Simulation summary

Y2FeCrO6 in P21/c / r²SCAN / net magnetization 0.20 μB/atom
Pd2S3 in Pmmn / r²SCAN+rVV10 / net magnetization 0.00 μB/atom
Tl2Sn2S3 in C2/c / HSE / net magnetization 0.00 μB/atom
ErMn6Sn6 in P6/mmm / r²SCAN (remark: 4f moments left out) / net magnetization 0.00 μB/atom; vs experiment: saturation moment per atom 0.3 μB (4.2 K, high-field free-powder magnetisation)
SrCd2O3 in Cmcm / r²SCAN / net magnetization 0.00 μB/atom
Ti2SnO6 in P-31m / r²SCAN+rVV10 / net magnetization 0.00 μB/atom
PdSn4 in Ccce / optB86b-vdW / net magnetization 0.00 μB/atom
Cu2ZnGeSeS3 in Cm / HSE / net magnetization 0.00 μB/atom
SrV2(P2O7)2 in P-1 / r²SCAN+U (remark: the magnetic order is undecided) / net magnetization 0.19 μB/atom
Tm3N2S in P-3m1 / r²SCAN (remark: 4f moments left out) / net magnetization 0.00 μB/atom
Zr3Au2Al in Fd-3m / r²SCAN / net magnetization 0.00 μB/atom
CaPdIn in Pnma / r²SCAN / net magnetization 0.00 μB/atom
La2SiN3 in Cmce / HSEsol / net magnetization 0.00 μB/atom
Bi3Te2Se2 in R-3m / r²SCAN+rVV10 / net magnetization 0.00 μB/atom
InGa3As4 in P-43m / r²SCAN+rVV10 / net magnetization 0.00 μB/atom
Cu2CdSnTeSe3 in Cm / HSE / net magnetization 0.00 μB/atom
CaGaP in Pnma / r²SCAN+rVV10 / net magnetization 0.00 μB/atom
LaPd2Sb2 in P4/nmm / r²SCAN / net magnetization 0.00 μB/atom
TiCu4Ag in F-43m / r²SCAN / net magnetization 0.00 μB/atom
Mg2ZrSn in P4/mmm / r²SCAN (remark: the magnetic order is undecided) / net magnetization 0.00 μB/atom
ScMoB4 in Immm / r²SCAN / net magnetization 0.00 μB/atom
MgTaB4 in P6/mmm / r²SCAN / net magnetization 0.00 μB/atom
Nd3InC in Pm-3m / r²SCAN (remark: 4f moments left out) / net magnetization 0.00 μB/atom
Ca3Ni6RuB2 in Cm / r²SCAN / net magnetization 0.00 μB/atom
Ho4Mn3RuSi4 in P-4m2 / r²SCAN (remark: 4f moments left out) / net magnetization 0.27 μB/atom
keatite (SiO2) in P43212 / r²SCAN+rVV10 / net magnetization 0.00 μB/atom
CuZn2GaS4 in I-4 / r²SCAN / net magnetization 0.00 μB/atom
ThCr2B6 in Immm / r²SCAN / net magnetization 0.00 μB/atom
La3CoGa10 in Immm / GGA-PBEsol / net magnetization 0.00 μB/atom
SrSe3 in Pc / r²SCAN+rVV10 / net magnetization 0.00 μB/atom
Ca3SnSe4 in P4/mmm / r²SCAN / net magnetization 0.00 μB/atom
Cu2ZnSiSeS3 in Cm / r²SCAN+rVV10 / net magnetization 0.00 μB/atom